Task: estimate the HSE06 result for Ti5V3C2N2 in Cm.
Answer: theoretical Eg 0.00 eV

Q: What does HSE03+SOC give for the intermetallic HgTl(110) surface in Pm-3m (d_slab = 10.6 Å)?
A: The theoretical Eg is 0.00 eV.

Q: What does HISS give for a (101) slab of Ti4NbGe3 (titanium niobium germanide) in I4/mcm (d_slab = 11.3 Å)?
A: The theoretical Eg is 0.00 eV.

Q: What does r2SCAN+SOC give for a (11-20) slab of SrY2S3 (strontium yttrium sulfide) in P-3m1 (d_slab = 4.0 Å)?
A: The theoretical Eg is 0.00 eV.

Q: What does HSE06 give for the intermetallic NiSn2(100) surface in Pnma (d_slab = 10.1 Å)?
A: The theoretical Eg is 0.00 eV.

Q: What does HSE06 give for the intermetallic CoPt8(110) surface in I4/mmm (d_slab = 11.7 Å)?
A: The theoretical Eg is 0.00 eV.

Task: estimate the HSE06 result for the ordered Sn0.25Ge0.75(110) surface in Pmm2 (H-capped slab of thickness 3.5 Å).
Answer: theoretical Eg 3.34 eV

Q: What does r²SCAN give for the intermetallic Y5Sn3(101) surface in I4/mcm (d_slab = 8.1 Å)?
A: The theoretical Eg is 0.00 eV.

Task: estimate the HSE06 result for AgIBr2 in C2/m.
Answer: theoretical Eg 1.38 eV

Q: What does HSEsol give for a (11-20) slab of CaHgI2 (calcium mercury iodide) in R-3m (d_slab = 6.6 Å)?
A: The theoretical Eg is 4.12 eV.

Task: estimate the HISS+SOC result for the (110) surface of chalcopyrite GaAlAs2 in I-42d (14.0 Å film).
Answer: theoretical Eg 1.66 eV

Task: estimate the PBEsol result for BaMgAuSi2 (barium magnesium gold silicide) in F222 (remark: doubtful: it relaxed to a cell whose proportions differ from the given one's by over 8%).
Answer: theoretical Eg 0.00 eV

Q: What does HSE06 give for a (11-20) slab of Mg2CdZnTe4 (magnesium cadmium zinc telluride) in R3m (d_slab = 9.0 Å)?
A: The theoretical Eg is 2.82 eV.

As measured, bulk Ti2Te2P (rhombohedral tetradymite type, R-3m) has a band gap of 0 eV (metallic, no gap).
Q: What does r2SCAN+D3(BJ) give for a sheet of Ti2Te2P in R-3m (layer count 2)?
A: The theoretical Eg is 0.00 eV.

Task: estimate the r²SCAN result for the intermetallic Ti3Ru2(101) surface in P4/mmm (d_slab = 11.9 Å).
Answer: theoretical Eg 0.00 eV

Q: What does HSE06 give for the (111) surface of IrRh3 in Pm-3m (8.8 Å film)?
A: The theoretical Eg is 0.00 eV.